1. hexagonal Ti3Ir3GeSi2 (space group P-6), ε_biax = +2% in the (0001) plane: LDA near-Fermi-level density of states (DOS, window half-width ≈ 0.2 eV) 0.878 states/eV per atom
2. Ca2SiCO6 (space group R32): HSE06@PBE calculated E_g^dir 5.827 eV
3. beta-tin(IV) nitride (space group P6_3/m), uniaxially strained by -1% along [0001]: GGA-PBE average volume per atom 17.3 Å3/atom
4. Ge2CO6 (space group C222), on the lattice of Si2CO6: HSE06@PBE calculated E_g^dir 5.750 eV
5. CuAu-ordered Ga2PAs, ε_biax = -1% in the (001) plane: GGA-PBEsol average volume per atom 21.1 Å3/atom
6. trigonal HfZr2S5Se (space group P3m1), +2.25% shear, axes [1-100] and [11-20]: PBE+D3(BJ) (remark: doubtful: the gap is so narrow that the bands may be inverted) electron effective mass 0.50 mₑ
7. β-Zr2N2S, uniaxially strained by -1.5% along [1-100]: LDA static dielectric constant κ 21.8
8. rhombohedral Sc2GaAlO6 (space group R3), at 2.5 gigapascals: GGA-PBEsol (remark: doubtful) electron effective mass 0.81 mₑ
9. In2SbAs (space group I-42m): PET-OMat-S (machine-learned potential) E_f -0.16 eV per atom
10. cubic lead hafnate (space group Pm-3m), initialized in Pm-3m symmetry: r²SCAN E_f -2.72 eV per atom
11. trigonal AuCu9In2 (space group P3m1): SevenNet-l3i5 (machine-learned potential) Voigt–Reuss–Hill shear modulus 23.72 GPa, E_Hill 66.27 GPa, elastic constant C11 131.1 GPa, elastic constant C12 104.5 GPa, elastic constant C13 80.78 GPa, elastic constant C33 170.8 GPa
12. monoclinic Ga6P3AsSb2 (space group Pm): SevenNet-0 (machine-learned potential) E_f -0.28 eV per atom
13. tetragonal GeSn4S5 (space group I4/mmm): GGA-PBEsol average volume per atom 22.9 Å3/atom
14. Cd2SeS (space group Pmn21), +1.5% biaxial strain in the (001) plane, other dimensions held: GGA-PBE strain energy 3.222 meV atom⁻¹, average in-plane stress (σ_xx + σ_yy)/2 (tensile > 0) 1.469 GPa
15. tetragonal distrontium rhodate (space group I4/mmm): SevenNet-l3i5 (machine-learned potential) average volume per atom 14.2 Å3/atom
16. cubic carbon (space group Fd-3m): r2SCAN+D3(BJ)-ATM (remark: without LO-TO splitting) highest Γ-point phonon frequency 1328 cm-1; vs measured: highest zone-centre phonon = 1332 cm⁻¹ (diamond, single crystal, T2g, Raman)
17. TlCl (space group Cmcm): rev-vdW-DF2 bulk modulus K 20 GPa; vs measured: TlCl (Pm-3m): bulk modulus = 23.6 GPa
18. orthorhombic Ta10Ge3Si3 (space group Fmm2): PET-OMat-S (machine-learned potential) lowest optical-branch frequency at the BZ center (negative for an imaginary mode) 75.51 cm-1
19. tetragonal CaLaSn6 (space group P4/mmm): PET-OMAD-S (machine-learned potential) E_f -0.52 eV per atom
20. NiAs-type molybdenum mononitride (space group P6_3/mmc): revTPSS (remark: doubtful) average Fermi velocity 3.622 10⁵ m/s
21. tetragonal CsRbMnHgF6 (space group P4/nmm): PBE+U (remark: doubtful) electron effective mass 0.52 mₑ
22. trigonal MoMnP2 (space group P-3m1): GGA-PBE ρ_calc 6.516 g cm⁻³, ⟨d_NN⟩ 2.358 Å, unit-cell parameter a 3.230 Å, c lattice constant 6.004 Å, Mo-site bond length averaged over the 6 nearest neighbours 2.472 Å
23. tetragonal Ca4In2Mn2O11 (space group P4/mmm): PET-OMat-S (machine-learned potential) (remark: not the ground state) average volume per atom 12.9 Å3/atom
24. monoclinic Ni2GeSi (space group P2_1/m), +2.4% [100] uniaxial strain, lateral dimensions fixed: GGA-PBEsol ⟨d_NN⟩ 2.308 Å, shortest Ge–neighbor distance in the first coordination shell 2.343 Å, longest Ge–neighbour distance in the first coordination sphere 2.815 Å
25. cubic metallic rhodium (space group Fm-3m): r²SCAN average volume per atom 13.8 Å3/atom; vs measured: volume = 13.75 Å³/atom (diffraction)
26. trigonal Pb3P2As4Cl4 (space group P3m1): rev-vdW-DF2 average volume per atom 26.7 Å3/atom
27. orthorhombic germanium monosulfide (space group Pnma): GW (G0W0@PBE) calculated E_gap 1.43 eV; vs measured: band gap = 1.65 eV
28. Mg2SiO4 (space group Fd-3m), -1% biaxial strain in the (001) plane: rigid-ion Morse (force field) average volume per atom 9.6 Å3/atom; vs measured: unstrained Mg2SiO4 (Fd-3m): volume = 9.36 Å³/atom (diffraction)
29. tetragonal Fe4Co5Zn3O16 (space group P-4m2): r²SCAN maximum local spin moment 4.120 μ_B
30. tetragonal barium hydride iodide (space group P4/nmm), +3.38% shear, axes [100] and [001]: GGA-PBE mean clamped-ion dielectric constant 4.857, n_∞ (orientational average) 2.204
31. monoclinic Ga4Al3As7 (space group Cm), Cm-type order, 48% pairs of dissimilar atoms: MACE-MPA-0 (machine-learned potential) lowest optical-branch frequency at the BZ center (negative for an imaginary mode) 64.21 cm-1
32. tantalum diselenide, sheet: r²SCAN workfunction 5.55 eV